How well do first-principles methods describe BaCN2 (I4/mcm)?

Bulk modulus: calculated: r2SCAN+rVV10 67 GPa; r2SCAN 63 GPa | measured: 69 GPa (tetragonal, powder, 300 K, high-pressure synchrotron X-ray diffraction in diamond anvil cell)
Highest zone-center phonon (calculated without LO-TO splitting): calculated: HSE06 2022 cm⁻¹; r2SCAN 2001 cm⁻¹ | measured: 1960 cm⁻¹ (tetragonal, powder, FT-IR)